Simulation summary

At the DFT-LDA level, L12 ScPt3 (Pm-3m) shows a net moment of 0.00 μB per atom.
At the HSEsol level, Ti2GeC MAX phase shows a bulk modulus of 183 GPa. Experimentally, it has a bulk modulus of 211 GPa (298 K, compression).
According to revPBE, zinc-blende BeS has a volume of 14.8 Å³ per atom.
According to DD-RSH-CAM with spin-orbit coupling, hexagonal Na3Sb (on the r2SCAN+rVV10 structure) has a computed least direct gap of 1.18 eV. Experimentally, it has a band gap of 1.1 eV (α).
At the AM05 level, YbAgGe (P-62m) shows a spin moment of Yb of 0.00 μB. When it is measured, the ordered moment is 1.62 μB (for Yb, neutron diffraction).
According to DFT (PBE), monoclinic WO2 (P21/c) has a volume of 11.3 Å³ per atom. In the lab, it shows a volume of 11.09 Å³/atom (diffraction).
At the DFT (PBEsol) level, Na2Ga2GeS6 (Fdd2) shows a lattice constant a of 12.529 Å, a lattice constant b of 22.442 Å and a lattice constant c of 7.313 Å. Experiment gives it a = 12.405, b = 22.73, c = 7.274 Å (single crystal, 293 K, single-crystal X-ray diffraction, on the paper's own axes).
At the r2SCAN meta-GGA level, powellite (CaMoO4) (on the r2SCAN+rVV10 structure) shows an electronic permittivity of 3.80.
According to HSE06 hybrid DFT, magnesite (MgCO3) (R-3c) has an elastic constant C33 of 154 GPa, an elastic constant C44 of 55.0 GPa and an elastic constant C66 of 91.7 GPa. Experimentally, it has a C33 of 157 GPa (Brillouin scattering), a C44 of 54.8 GPa (magnesite, 298 K) and a C66 of 93 GPa (Brillouin scattering).
According to revPBE+D3, Bi2Ge3O9 (P63/m) has an isotropic shear modulus of 30.6 GPa, an isotropic Young's modulus of 75.7 GPa, an isotropic Poisson's ratio of 0.238, an elastic constant C11 of 101 GPa, an elastic constant C12 of 18.3 GPa and an elastic constant C13 of 30.5 GPa.
At the HSE06 hybrid DFT level, CaC2-type LuC2 (I4/mmm) shows a volume of 12.8 Å³ per atom.
At the PBE0 level, IrSb3 (Im-3) shows a computed least direct gap of 1.32 eV.
According to DD-r2SCANH with spin-orbit coupling, Cs2HgSn3S8 (P212121) (on the r2SCAN+rVV10 structure) has a computed least direct gap of 3.26 eV. In experiments on it, the band gap is 2.72 eV (orthorhombic).
According to r2SCAN meta-GGA, CaMgSi2O6 diopside has a cohesive energy of 6.20 eV per atom.
At the r2SCAN0 level, beta-FeSe (P4/nmm) (remark: in its own antiferromagnetic order) shows a net moment of 0.00 μB per atom.
At the r2SCAN+D4 level, corundum-type Ti2O3 (R-3c) shows a longitudinal speed of sound of 8.85 km/s, a transverse speed of sound of 4.58 km/s and a Debye temperature of 701 K. In experiments on it, the longitudinal speed of sound is 8.535 km/s (α-Al2O3 type, 296 K, Hill average of single-crystal constants, ultrasonic pulse), the transverse speed of sound is 4.543 km/s (α-Al2O3 type, 296 K, Hill average of single-crystal constants, ultrasonic pulse) and the Debye temperature is 674 K (calorimetric, specific heat).
At the PET-OMATPES (a learned potential that was trained on r2SCAN), at its own relaxed structure and not DFT's level, NaFeO2 (Pna21) shows an energy of formation of -1.69 eV per atom. In the lab, NaFeO2 (Pna21) shows a formation enthalpy of -698.3 kJ/mol (orthorhombic, 298 K).
According to r2SCAN0, Ba4Au3Ge20 (Pm-3n) has an energy of formation of -0.36 eV per atom.
According to AM05, calcite-type VBO3 has a volume of 8.8 Å³ per atom. In the lab, VBO3 (R-3c) shows a volume of 8.64 Å³/atom (diffraction).
At the r2SCAN with independent particles and HSE06's gap, at long wavelengths level, rutile MgF2 (P42/mnm) (on the r2SCAN structure) shows a refractive index of 1.37 and a birefringence of 0.0127. Experimentally, it has a refractive index of 1.389 (polycrystal, at 587.6 nm, hot-pressed, Irtran 1) and a size of the birefringence of 0.012 (single crystal, at 589.3 nm).
According to HSEsol, Ba6Ge25 (P4132) has a volume of 24.4 Å³ per atom.
According to DFT (PBEsol), epsilon-Cu3Sn (Cmcm) has a volume of 13.8 Å³ per atom. Experiment gives Cu3Sn (Cmcm) a volume of 14.29 Å³/atom (293 K, diffraction).
At the rev-vdW-DF2 level, InTe (Fm-3m) (remark: the same as its TO mode, since it is a metal in this method) shows a LO phonon at Γ of 85.0 cm⁻¹.
According to PBE+D3, γ′-Ni3Al has a longitudinal speed of sound of 6.55 km/s, a transverse speed of sound of 3.56 km/s and a Debye temperature of 523 K. As measured, Ni3Al (Pm-3m) has a Debye temperature of 360 K (X-ray diffraction).